crystal & space group & system & theory & remark & result & experimental value \\
\hline
tetragonal InBi & P4/nmm, no. 129 & biaxially strained by +2.4% in the (001) plane & HSE & - & mean carrier speed at the Fermi energy 7.214 10⁵ m/s; ⟨σ$_∥$⟩ (tension positive) 1.512 GPa & - \\
KLiO & Cmce & - & MACE-MPA-0 (machine-learned potential) & - & volume 16 A^3/atom & - \\
trigonal Cd$_2$MnI$_6$ & P$\bar{3}$1m, no. 162 & - & optB86b-vdW & - & net magnetization 0.6 μ_B/atom & - \\
GaAl2N3 & P3m1 & at 4.5 GPa & WC & - & calculated E$_g$ (direct) 3.001 eV & GaAl2N3 (alloy, P63mc): band gap = 4.87 eV (film, optical transmittance and reflectance) \\
MgCd2Zn5O8 & P3m1 & - & PET-OMat-S+D3(BJ) (machine-learned potential) & without LO-TO splitting & highest optical phonon frequency at Γ 582 cm^-1 & - \\
orthorhombic HfCoZn & Cmcm, no. 63 & +1.5% [100] uniaxial strain, lateral dimensions fixed & rMS-RPBEl & - & density of states N(E) averaged over approximately E$_F$ ± 0.2 eV 0.539 states/eV per atom; total energy per atom referenced to zero strain 2.019 meV/atom; uniaxial stress σ (positive in tension) 3.781 GPa & - \\
Ti6O & P-31m & +3.6% uniaxial strain along [0001] & HSE & - & lowest q = 0 optical phonon frequency ν$_{opt}$ (minus sign if imaginary) 165.8 cm^-1 & - \\
CuInSTe & I212121 & - & r²SCAN & - & volume 26 A^3/atom & - \\
rhombohedral Ba$_2$AuO$_2$F & R$\bar{3}$m, no. 166 & - & DD-r2SCANH & - & calculated VBM–CBM gap 4.5 eV & - \\
orthorhombic La$_2$YTi & Pmmm, no. 47 & - & GGA-PBEsol & - & bulk modulus K 40 GPa & - \\
trigonal ordered GeS$_{1.5}$Te$_{0.5}$ & P3m1, no. 156 & - & TPSS & - & calculated VBM–CBM gap 0.0 eV & - \\
SbInS3 & P21/m & - & GGA-PBEsol & without LO-TO splitting & highest optical phonon frequency at Γ 289 cm^-1 & - \\
CaMg6Sc & P-6m2 & - & AM05 & - & density of states N(E) averaged over approximately E$_F$ ± 0.2 eV 0.810 states/eV per atom & - \\
cubic CuHf$_3$N$_4$ & Pm$\bar{3}$m, no. 221 & - & HSE & - & calculated VBM–CBM gap 0.0 eV & - \\
Ta3Pd & Pm-3n & - & GGA-PBEsol & - & lowest q = 0 optical phonon frequency ν$_{opt}$ (minus sign if imaginary) 83.18 cm^-1; electron-phonon coupling strength λ 1.159; electronic mean free path ℓ at 300 K 1.678 nm & - \\
tetragonal Ca$_3$STe$_2$ & I4/mmm, no. 139 & lattice fixed to that of Sr$_3$STe$_2$ & DD-r2SCANH & - & calculated E$_g$ (direct) 3.526 eV & - \\
tetragonal Mg$_6$CdZnSe$_8$ & P4/mmm, no. 123 & lattice fixed to that of Mg$_6$CdZnS$_8$ & r2SCAN+D4 & doubtful: the gap is so narrow that the bands may be crossed or inverted & calculated E$_g$ (direct) 0.639 eV & - \\
tetragonal MgPbSi$_2$Sb$_4$ & I$\bar{4}$, no. 82 & - & HSE & - & calculated VBM–CBM gap 0.0 eV & - \\
tetragonal GeO$_2$ & I4$_1$/amd, no. 141 & - & AFQMC & - & cohesive energy of the solid 4.968 eV per atom & GeO2 (phase not stated): cohesive energy = 5.01 eV per atom (heats of formation) \\
In3Al2P4As & Imm2 & - & HSE & - & calculated VBM–CBM gap 1.9 eV & - \\
orthorhombic Mo$_3$B$_4$ & Immm, no. 71 & - & HSE & - & density of states N(E) averaged over approximately E$_F$ ± 0.2 eV 0.346 states/eV per atom; G$_H$ 205.6 GPa; aggregate Young's modulus Y (VRH) 512.5 GPa; VRH Poisson's ratio 0.246; longitudinal sound velocity v$_l$ (polycrystalline) 8.581 km/s; transverse acoustic velocity v$_T$ in polycrystalline form 4.979 km/s & - \\
tetragonal Mg$_4$IrMn & I422, no. 97 & - & GGA-PBEsol & - & volume 19 A^3/atom & - \\
hexagonal ScV$_3$B$_8$ & P6/mmm, no. 191 & - & r2SCAN+D3(BJ) & - & ΔE$_f$ -0.9 eV per atom & - \\
trigonal Sc$_3$InY$_2$N$_6$ & P3m1, no. 156 & - & GGA-PBEsol & - & bulk modulus K 190 GPa & - \\
tetragonal Ag$_2$CuAsTe$_4$ & I$\bar{4}$, no. 82 & biaxially strained by -1% in the (110) plane & HSE & - & total energy per atom referenced to zero strain 1.356 meV/atom; ⟨σ$_∥$⟩ (tension positive) -0.728 GPa & - \\
BaMgAsH & P4/nmm & - & HSE & - & calculated VBM–CBM gap 2.0 eV & - \\
Ga2AlP2As & Cm & - & r²SCAN & without LO-TO splitting & highest optical phonon frequency at Γ 436 cm^-1 & - \\
KLiZnSe2 & I-4m2 & - & GGA-PBEsol & - & volume 23 A^3/atom & - \\
tetragonal CaNiAgSi$_2$ & I$\bar{4}$m2, no. 119 & lattice fixed to that of CaNiCuSi$_2$ & GGA-PBEsol & - & density of states N(E) averaged over approximately E$_F$ ± 0.2 eV 0.493 states/eV per atom & - \\
monoclinic CsTlIn$_2$Br$_4$ & P2/m, no. 10 & lattice fixed to that of CsTlIn$_2$I$_4$ & r²SCAN & - & nearest-neighbor distance averaged over all atoms 3.549 Å; avg. NN distance at the Br site (6 neighbors) 3.608 Å & - \\
rhombohedral MgCd$_3$SeTe$_3$ & R3m, no. 160 & +2.4% shear, axes [11$\bar{2}$0] and [0001] & PBE0 & - & calculated E$_g$ (direct) 2.300 eV & - \\
orthorhombic ordered Ge$_{0.5}$Sn$_{0.5}$S & Amm2, no. 38 & - & HSE & - & calculated E$_g$ (direct) 1.290 eV & - \\